Calculated properties

CdFe2Sb2P6O24 (R-3, rhombohedral) by PBE+U => total magnetic moment per atom 0.29 μB per atom
VGeSi (110) surface (F222, orthorhombic), 8.2 Å film by DFT-PBEsol (remark: doubtful: it includes the strain energy of another functional's geometry) => surface formation energy 2.20 J/m^2
Al4C2SO (Pm, monoclinic) by DFT-PBEsol => calculated density 2.626 g/cm3, avg. NN distance r_NN 1.959 Å, mean interatomic distance between oxygen and its 4 nearest neighbouring atoms 2.214 Å, mean interatomic distance between sulfur and its 4 nearest neighbouring atoms 2.373 Å
In6SbAs2P3 (P31m, trigonal), Fe replacing In (next to 2 As, 1 P and 1 Sb), 1 in 18 by PET-OMat-S (machine-learned potential) => ΔE_sub 1.37 eV
ScAlO3 perovskite (001) surface, 7.5 Å film by MS2 => EA 2.69 eV
TaTi3Se8 (P-3m1, trigonal), neutral Se vacancy defect (site 2 of 4), 36-atom cell by PBE+D3(BJ) => DOS within ~0.4 eV of E_F 0.464 states/eV per atom
TaPtAs2Br2 (Pm, monoclinic), free-standing 2D crystal, 1 layer by PBE+D3(BJ) => theoretical energy gap 0.00 eV
Ta2Nb3N5 (P-6m2, hexagonal) by DFT (r2SCAN) => DOS within ~0.4 eV of E_F 0.074 states/eV per atom
Pb3SSeTe (11-20) surface (P3m1, trigonal), 4.3 Å film by DFT-PBEsol => surface formation energy 0.26 J/m^2
alpha-Ta2C (10-10) surface (P-3m1, trigonal), 13.4 Å film by DFT (r2SCAN) => DOS within ~0.2 eV of E_F 0.554 states/eV per atom
HfTe2 (P-3m1, trigonal), free-standing 2D crystal, 2 layers by PBE+D3(BJ) => avg. NN distance r_NN 2.876 Å, distance between the outermost atomic planes 10.22 Å, mean layer spacing 6.621 Å
Li2AuGe (F-43m, cubic), neutral Li vacancy defect (next to 4 Au and 4 Li), 32-atom cell, from the pure elements by DFT-PBE => defect formation energy 1.12 eV
Hf3TiO8 (010) surface (Immm, orthorhombic), 10.0 Å film by HSEsol => ionisation energy 8.37 eV
Ti4Nb3Al9 (P4/mmm), Mg substituting for Ti (site 3 of 3), 1 in 8 by DFT-PBEsol => DOS within ~0.4 eV of E_F 0.597 states/eV per atom
GaBAsSb (R3m), neutral As vacancy, 28-atom cell by DFT-PBE (remark: doubtful) => total spin magnetic moment of the cell 0.481 μ_B, largest on-site spin moment 0.166 μ_B
HfTiO4 (001) surface (P2/c, monoclinic), 10.2 Å film by DFT-PBEsol => ionisation energy 6.11 eV
Bi2BrI5 (Cm, monoclinic) by PBE+D3(BJ) => CBM effective mass 0.39 m₀
ZrGe (Fm-3m), (001) surface, 10.8 Å film by DFT-PBEsol => avg. NN distance r_NN 2.666 Å, film thickness t from the outermost nuclear positions 8.505 Å, minimum interatomic distance 2.630 Å
YScAl4N6 (Cm, monoclinic), S replacing N (next to 3 Al and 1 Sc), 1 in 18 by DFT (r2SCAN) => lattice parameter a 5.759 Å, unit cell dimension b 10.04 Å, lattice constant c 5.130 Å, mean distance between the dopant and its 4 nearest neighbours 2.322 Å, relative change in volume per atom 3.198 %
LiZn (Pm-3m, cubic) by PBE+D3(BJ) => DOS within ~0.2 eV of E_F 0.304 states/eV per atom, ⟨v_F⟩ 10.51 10⁵ m/s
vacancy-ordered double perovskite Cs2PbCl6 (Fm-3m), (111) surface, 6.3 Å film by RPBE+D3(BJ) => ionisation energy 6.90 eV
Ba2SrCaSn4O12 (I4/mmm, tetragonal) by MACE-MPA-0+D3(BJ) (machine-learned potential) => enthalpy of formation -2.44 eV per atom
alpha-PbO2-type GeO2 by DFT-PBE => V/N 9.5 A^3/atom; vs experimental value: GeO2 (P42/mnm): volume 9.26 Å³/atom (diffraction)
TiSnO4 (Cmmm, orthorhombic) by HSE06+D3(BJ) => theoretical maximum bandgap in the neighbourhood of the Fermi energy 3.404 eV, theoretical HOMO-LUMO energy gap ΔE_HL 3.404 eV